DFT results

We ran DFT-PBEsol on HfVO₄(001) in P2₁, no. 4 (d_slab = 5.0 Å) and found that its surface energy γ is 2.4 J/m^2.
When Al₄PAs₃ in Pm, no. 6 is calculated with DFT-PBEsol, the polycrystalline P-wave velocity is 6.152 km s⁻¹, the vt (polycrystal) is 3.417 km s⁻¹ and the elastic-constant Debye temperature TD is 403.1 K.
When an atomically thin sheet of Hf₂VSe₆ is calculated with MS2, the DOS near EF (about ±0.4 eV) is 0.279 states/eV per atom, the spin polarization near the Fermi level is 63.76 % and the largest single-site spin moment (m_max) is 1.386 μ_B.
We ran DFT-PBEsol on a neutral In-on-Y antisite (site 1 of 2) in Y2Sc3InN6 in Cm (24-atom cell) and found that its computed largest gap near EF is 0.967 eV and its computed electronic gap between occupied and empty levels is 0.967 eV.
When bulk Cr3B4 (Immm) is measured, the band gap is 0 eV (metallic, no gap). We ran DFT (LDA) on the (100) surface of Cr3B4 in Immm (4.4 Å film) (remark: doubtful) and found that its computed electronic band gap is 0.0 eV.
We ran DFT (LDA) on neutral hydrogen in an interstitial position in Mg₁₄MoGa in Amm2, no. 38 (relative to the pure elements, supercell of 32 atoms) (remark: doubtful: it includes the strain energy of another functional's geometry) and found that its ΔEf is -0.5 eV.
In the lab, bulk LiGaS2 (orthorhombic Pna21) shows a band gap of 4.15 eV (single crystal, optical absorption). When LiGaS₂(100) in Pmn2₁, no. 31 (d_slab = 9.5 Å) is calculated with DFT-PBEsol, the computed smallest direct gap is 2.522 eV.
When NbMo in Cmmm, no. 65 is calculated with DFT-PBE, the DOS near EF (about ±0.2 eV) is 0.682 states/eV per atom.
We ran DFT-PBEsol on the (100) surface of MgHg4S5 in I-4m2 (8.3 Å film) and found that its average nearest-neighbour interatomic distance is 2.459 Å, its film thickness t from the outermost nuclear positions is 6.744 Å and its minimum nearest-neighbour distance is 2.390 Å.
When CoAgAl(112̄0) in P3m1, no. 156 (d_slab = 7.0 Å) is calculated with DFT-PBE, the work function φ is 4.3 eV.
When Cu₂Ti₃TeP₆O₂₄ in R3, no. 146 is calculated with HSE06+D3(BJ), the computed electronic band gap is 2.1 eV.
When CdZn3S2Te2 in Cmm2 is calculated with DFT-PBE, the heat of formation is -0.6 eV per atom.
When In₂Al₄NAs₅ in P3m1, no. 156 is calculated with PBE+rVV10L, the computed electronic gap between occupied and empty levels is 0.000 eV.
When Hf2ZrTi2N5 in C2/m is calculated with DFT-PBEsol, the DOS near EF (about ±0.4 eV) is 0.376 states/eV per atom.
In the lab, bulk PbO (tetragonal alpha-PbO, P4/nmm) shows a band gap of 1.9 eV (optical measurement). When a sheet of α-PbO in P4/nmm (1 layer) is calculated with HSE06@PBE, the computed electronic band gap is 3.6 eV.
When tetragonal SiS₂(110) in I4̄2d, no. 122 (d_slab = 10.0 Å) is calculated with DFT-PBE, the E_vac − E_VBM is 6.8 eV.
In the lab, the (110) surface of AlSb (F-43m) shows an electron affinity of 3.65 eV (single crystal, (110) face, photoelectric threshold minus gap). When the (110) surface of AlSb in F-43m (19.5 Å film) is calculated with PBE+D3(BJ), the electron affinity is 4.2 eV.
When the (11-20) surface of CSi3 in R3m (5.1 Å film) is calculated with DFT-PBEsol, the surface energy γ is 1.2 J/m^2.
Experiment gives bulk YNbO4 (monoclinic fergusonite, C2/c) a band gap of 4.55 eV (powder, UV-vis diffuse reflectance). We ran DFT-PBE on YNbO₄(001) in P2/c, no. 13 (d_slab = 5.3 Å) and found that its computed smallest direct gap is 4.039 eV.
We ran DFT-PBE on Mg₂SnO₄(100) in Pbam, no. 55 (d_slab = 7.8 Å) and found that its E_vac − E_VBM is 6.5 eV.
When NbSiC₂(112̄0) in R3m, no. 160 (d_slab = 9.6 Å) is calculated with DFT-r2SCAN, the work function φ is 3.9 eV.
When a sheet of NbSeTe in P63mc (2 layers) is calculated with PBE+rVV10L (remark: doubtful), the work function φ is 5.1 eV.
When Bi₆Sb₂AsPO₈Cl₂ in P1, no. 1 is calculated with DFT-r2SCAN, the computed electronic band gap is 1.3 eV.
We ran PET-OMat-S (machine-learned potential) on ThCr2Si2-type ScCo₂Si₂(100) (d_slab = 3.7 Å) and found that its surface energy γ is 2.1 J/m^2.
We ran DFT-PBEsol on PdNiSi2 in P4mm and found that its heat of formation is -0.5 eV per atom.
When RbLaS2 (R-3m) is measured, the band gap is 3.84 eV (doped, band edge in photoluminescence excitation). We ran DFT-PBEsol on a neutral La vacancy in RbLaS2 in R-3m (28-atom cell) and found that its computed largest gap near EF is 2.632 eV and its computed electronic gap between occupied and empty levels is 0.000 eV.
We ran SevenNet-0 (machine-learned potential) on a ruthenium dopant on a nickel site in CoNi₃Si₈ in Pm3̄m, no. 221 (sublattice concentration 1/12) and found that its substitution energy is -0.3 eV.
We ran SevenNet-0 (machine-learned potential) on a neutral Tl vacancy in TlAlF4 in I4/mcm (24-atom cell, from the pure elements) and found that its ΔEf is 2.0 eV.
We ran DFT-PBEsol on NiSi₂(100) in I4/mcm, no. 140 (d_slab = 8.2 Å) and found that its average nearest-neighbour interatomic distance is 2.324 Å, its film thickness t from the outermost nuclear positions is 7.053 Å and its minimum nearest-neighbour distance is 2.315 Å.
We ran PBE+D3(BJ) on Al4B4N4As3P in P-6m2 and found that its heat of formation is -0.2 eV per atom.
We ran rev-vdW-DF2 on Ga₅As₃Sb₂ in Cm, no. 8 and found that its average volume per atom is 26 Å^3/atom.
We ran DFT (LDA) on S in P3₁21, no. 152 (remark: doubtful: it relaxed to a cell whose proportions differ from the given one's by over 8%) and found that its me* is 1.02 m₀.